B4 MgSe / r2SCAN / volume: 26.3 A^3/atom
Ga2 Ge6 Sc3 Te1 Zr6 [Pnma] / r2SCAN+rVV10 / volume: 19.4 A^3/atom
Cu16 S16 Si8 Sn1 Te16 Zn7 [P2] / r2SCANh / volume: 22.2 A^3/atom
Al1 Cs1 Ni12 O18 Ti2 [C2/m] / r2SCAN+U / volume: 11.3 A^3/atom
Pd5Pb3 [Pmma] / r2SCAN / volume: 19.0 A^3/atom
Ba3 Cr2 S6 [R3̄c] / r2SCAN / volume: 23.9 A^3/atom
Fe3 In1 Te3 [P2₁/m] / r2SCAN / volume: 23.2 A^3/atom
Cs1 S3 W1 [C2/m] / r2SCAN+rVV10 / volume: 28.8 A^3/atom
Ba3 O14 [Amm2] / r2SCAN+rVV10 / volume: 14.9 A^3/atom
perovskite CdTiO₃ [Pnma] / HSE06+D3 / volume: 10.7 A^3/atom; vs experiment: CdTiO3 (Pna21): volume 11.03 Å³/atom (diffraction)
Ga2 Pt3 Si4 [C2/m] / r2SCAN / volume: 16.3 A^3/atom
Na2ZnTiO4 [Pc] / r2SCAN / volume: 13.7 A^3/atom
Ca7 Cu16 Ni1 O32 [P2] / HSEsol / volume: 10.4 A^3/atom
As1 Ge1 [C2/m] / r2SCAN / volume: 26.5 A^3/atom
Ca3C3Se [P-6m2] / B3LYP / volume: 19.5 A^3/atom
Ni4Ga3Ge4 [R-3m] / r2SCAN / volume: 14.5 A^3/atom
Pb29 Se30 Te1 [P4/m] / HSEsol / volume: 28.2 A^3/atom
Au1 Pt3 Sb8 [R3̄] / r2SCAN+rVV10 / volume: 23.2 A^3/atom
Mo1 Nb4 O13 [Pm] / r2SCAN / volume: 14.1 A^3/atom
KNa5As2 [Immm] / r2SCAN+rVV10 / volume: 30.5 A^3/atom
Al1 Ba1 F1 O4 Sr2 [I4/mcm] / r2SCAN / volume: 14.8 A^3/atom
Be1 Br6 Pt1 [Cm] / r2SCAN / volume: 31.1 A^3/atom
F8 S1 [C2/m] / r2SCAN+rVV10 / volume: 12.8 A^3/atom
O7 Ti2 Zn3 [Cmc2₁] / r2SCAN / volume: 10.2 A^3/atom